Computed values

γ′-tetrairon mononitride
functional: hybrid DFT (HSE06)
N(E) within ~0.4 eV of EF: 0.310 states/eV per atom
spin polarization near the Fermi level: -75.62 %
maximum local spin moment: 3.127 Bohr magnetons
experiment: ordered moment = 3 μB (for Fe, corner site, approximate)

GaAl3N4 in Pm
functional: DFT (r2SCAN)
cell volume per atom: 10.6 Å^3/atom

K2MgBrClI2 in Immm
functional: DFT-PBEsol
static dielectric constant ε0: 9.2

zinc-blende SiGe in F-43m, -0.5% uniaxial strain along [110]
functional: Tersoff (force field)
E_strained − E_unstrained: 0.242 meV atom⁻¹
longitudinal stress in uniaxial tension (+) or compression (−): -0.729 GPa

bromine(I) chloride in Cmcm, +0.5% biaxial strain in the (100) plane
functional: r2SCAN+D3(BJ)
remark: doubtful: it relaxed to a cell whose proportions differ from the given one's by over 8%
cell volume per atom: 29.1 Å^3/atom

CdInNO in Pmc21, on the lattice of ZnInNO
functional: DFT (r2SCAN)
lowest q = 0 optical phonon frequency ν_opt (minus sign if imaginary): 23.22 1/cm

Sc2N in R-3m
functional: hybrid DFT (HSE06)
ΔEf: -1.38 eV/atom

Cs3Rb5Se4 in Pm, on the lattice of Cs3Rb5Te4
functional: DFT-PBEsol
lowest q = 0 optical phonon frequency ν_opt (minus sign if imaginary): 18.66 1/cm

RbCsCd2As2 in P-3m1
functional: hybrid DFT (HSE06)
second-order elastic constant C13: 7.49 GPa
second-order elastic constant C33: 33.29 GPa
second-order elastic constant C44: 11.46 GPa
Voigt-Reuss-Hill Poisson ratio ν_VRH: 0.232
longitudinal sound speed in the polycrystalline material: 3.233 km/s
aggregate shear-wave velocity VS: 1.910 km/s

Ca3NSb in Pm-3m, at 1.5 GPa
functional: GW (G₀W₀@PBE)
calculated smallest valence-to-conduction band gap at the same k-point: 0.930 eV

NbOClBr2 in C2
functional: optB88-vdW
ΔEf: -2.01 eV/atom

Rb2Na4Ag2SO3 in Pm
functional: hybrid DFT (HSE06)
compression modulus: 29 GPa

SrCu3Si2 in P6/mmm
functional: DFT-PBEsol
ρ(300 K): 16.4 μΩ·cm

hR24-tungsten triboride in R-3m
functional: PET-OMAD-S (machine-learned potential)
modulus of rigidity (Hill average): 200.0 GPa
modulus of elasticity (Hill average): 480.3 GPa
second-order elastic constant C11: 564.7 GPa
second-order elastic constant C12: 97.38 GPa
second-order elastic constant C13: 177.9 GPa
second-order elastic constant C33: 387.4 GPa

InGaTe2 in Cm
functional: hybrid DFT (HSE06)
ΔEf: -0.35 eV/atom

Hf2Ta2CN3 in P3m1
functional: DFT (r2SCAN)
density: 14.29 g cm⁻³
average nearest-neighbour interatomic distance: 2.211 angstrom
lattice parameter a: 3.076 angstrom
c: 10.97 angstrom
⟨d⟩ from the Ta site to its 6 NNs: 2.225 angstrom

silver aluminium diselenide in P4_2/m
functional: DFT-PBEsol
lowest q = 0 optical phonon frequency ν_opt (minus sign if imaginary): 28.31 1/cm

RhNiCuSn in F-43m
functional: DFT-PBEsol
N(E) within ~0.2 eV of EF: 0.606 states/eV per atom
average band velocity magnitude at EF: 4.515 10⁵ m/s

Nb2ZrTiN4 in P3m1, on the lattice of Hf2ZrTiN4
functional: hybrid DFT (HSE06)
N(E) within ~0.2 eV of EF: 0.152 states/eV per atom

Mg3ZnO4 in Pm-3m
functional: WC
calculated smallest valence-to-conduction band gap at the same k-point: 3.280 eV

TaWSe2Te2 in P3m1, -1% biaxial strain in the (0001) plane
functional: r2SCAN+rVV10
lattice parameter a: 3.457 angstrom
c: 13.67 angstrom
density: 9.132 g cm⁻³
average nearest-neighbour interatomic distance: 2.623 angstrom
shortest Se–neighbor distance in the first coordination shell: 2.554 angstrom
d_max from Se to its first coordination shell: 2.570 angstrom

SnGe in P3m1, -0.75% biaxial strain in the (11-20) plane
functional: DFT (r2SCAN)
lowest q = 0 optical phonon frequency ν_opt (minus sign if imaginary): 36.26 1/cm

silver metaniobate in P4mm
functional: hybrid DFT (HSE06)
cell volume per atom: 12.5 Å^3/atom
experiment: AgNbO3 (Pbcm): volume = 12.15 Å³/atom (292 K, diffraction)

BaAuGe in P-6m2
functional: DFT (r2SCAN)
N(E) within ~0.2 eV of EF: 0.786 states/eV per atom
average band velocity magnitude at EF: 3.830 10⁵ m/s